DFT results

TASK gives a (101)-oriented surface of Mg<sub>5</sub>Ni in P4/mmm, No. 123 (9.0 Å thin film) an electron work function of 3.2 eV.

r²SCAN+rVV10 gives rhombohedral bismuth iron oxide in R3c, No. 161 a largest atomic spin magnetic moment of 3.881 μB. As measured, it has an ordered moment of 3.9 μB (for Fe, give or take 0.2, including the spin that spreads onto neighbouring oxygen, at 5 K, by inelastic neutron scattering, on a single crystal).

GGA-PBEsol predicts that a (110)-oriented surface of CaAgF<sub>4</sub> in I4<sub>1</sub>/a, No. 88 (8.1 Å thin film) (remark: doubtful: the cells may differ in a second way, such as a distortion that only some of them made, so their differences needn't come from the stated change) has a γ<sub>surf</sub> of 0.3 J/m^2.

r²SCAN gives Al<sub>3</sub>PAsSb in C222<sub>1</sub>, No. 20 a mean atomic volume of 24 Å³/atom.